{"formula": "Ge7C3", "sg": "Imm2", "xc": "PET-MAD-S 1.6 (machine-learned potential)", "formation enthalpy [eV atom⁻¹]": 0.51}
{"formula": "Y2Sc2InN5", "sg": "Immm", "xc": "PET-OMAD-S (machine-learned potential)", "formation enthalpy [eV atom⁻¹]": -1.50}
{"formula": "ScYTl2Te3S", "sg": "Pm", "xc": "r²SCAN", "formation enthalpy [eV atom⁻¹]": -1.29}
{"formula": "MgLi2SbS4", "sg": "I-42m", "xc": "vdW-DF3-opt1", "formation enthalpy [eV atom⁻¹]": -0.99}
{"formula": "NaRhO2", "sg": "Fd-3m", "xc": "GGA-PBEsol", "formation enthalpy [eV atom⁻¹]": -1.21}
{"formula": "Pt4Ag3", "sg": "I4/mmm", "xc": "LDA", "remark": "doubtful: it includes the strain energy of another functional's geometry", "formation enthalpy [eV atom⁻¹]": 0.05}
{"formula": "CdAl4As4Se", "sg": "R3m", "xc": "HSE", "remark": "doubtful: it includes the strain energy of another functional's geometry", "formation enthalpy [eV atom⁻¹]": -0.64}
{"formula": "LiAlO2", "sg": "R-3m", "experiment": "LiAlO2 (P41212): formation enthalpy -1190 kJ/mol (298 K, Kubaschewski's thermochemical tables)", "xc": "r²SCAN", "formation enthalpy [eV atom⁻¹]": -2.79}
{"formula": "Zr2Mo2C3", "sg": "R-3m", "xc": "MS-B86bl", "remark": "doubtful: it includes the strain energy of another functional's geometry", "formation enthalpy [eV atom⁻¹]": -0.54}
{"formula": "CaTi2O5", "sg": "Pmmn", "xc": "GGA-PBEsol", "formation enthalpy [eV atom⁻¹]": -3.19}
{"formula": "Ti5Cr", "sg": "P-1", "xc": "optB88-vdW", "remark": "doubtful: it includes the strain energy of another functional's geometry", "formation enthalpy [eV atom⁻¹]": 0.05}
{"formula": "dicopper antimonide", "sg": "Fm-3m", "experiment": "Cu2Sb (P4/nmm): formation enthalpy -11.7 kJ/mol (298 K)", "xc": "LAK", "formation enthalpy [eV atom⁻¹]": 0.11}
{"formula": "NbWV2Ge2", "sg": "P4mm", "xc": "OFR2", "formation enthalpy [eV atom⁻¹]": -0.22}
{"formula": "TaTiN2", "sg": "P-62m", "xc": "rMS-RPBEl", "formation enthalpy [eV atom⁻¹]": -1.12}
{"formula": "Pt2AgCu3", "sg": "P4/mmm", "xc": "HSE", "formation enthalpy [eV atom⁻¹]": -0.13}
{"formula": "NaBaAgSnTe2S2", "sg": "C2", "xc": "GGA-PBEsol", "formation enthalpy [eV atom⁻¹]": -0.82}